First-principles data

| compound | space group | case | method | remark | result | observed |
|---|---|---|---|---|---|---|
| B1 lanthanum nitride | - | - | PET-MAD-S 1.6 (machine-learned potential) | - | G_VRH 76.35 GPa; modulus of elasticity (Hill average) 193.0 GPa; elastic stiffness constant C11 252.9 GPa; elastic stiffness constant C12 77.69 GPa; elastic stiffness constant C44 69.64 GPa; Poisson's ratio (Hill) 0.264 | - |
| cubic titanium dioxide | Fd3̄m | -2.4% uniaxial strain along [001], other dimensions held | LDA | - | computed electronic band gap 3.3 eV | unstrained TiO2 (anatase, I41/amd): band gap = 3.2 eV |
| cubic YHg | Pm3̄m | on the lattice of CaHg | PBE | - | elastic stiffness constant C44 28.53 GPa; Poisson's ratio (Hill) 0.292; polycrystalline longitudinal sound velocity 3.044 km/s; transverse acoustic velocity v_T in polycrystalline form 1.649 km/s; Debye temperature from elastic wave velocities 181.5 K | - |
| Li2Ge5 | P4/mbm | - | PET-OMAD-S (machine-learned potential) | - | elastic stiffness constant C44 39.96 GPa; Poisson's ratio (Hill) 0.288; polycrystalline longitudinal sound velocity 4.215 km/s; transverse acoustic velocity v_T in polycrystalline form 2.301 km/s; Debye temperature from elastic wave velocities 301.2 K | - |
| cubic Be₂Ti₃FeC | Fd3̄m | - | PBE | - | atomic volume 12 A^3/atom | - |
| rhombohedral ordered Mg₀.₅Cd₀.₅Se | R3m | +1% biaxial strain in the (10-10) plane | PET-MAD-S 1.6 (machine-learned potential) | - | atomic volume 28 A^3/atom | - |
| trigonal ordered Si₀.₅Ge₀.₅ | P3̄m1 | -2.4% biaxial strain in the (0001) plane | rev-vdW-DF2 | doubtful: the gap is so narrow that the bands may be crossed or inverted | computed direct band gap 0.708 eV | - |
| tetragonal TiCoAl₂ | I4/mmm | - | r2SCAN+rVV10 | - | atomic volume 14 A^3/atom | - |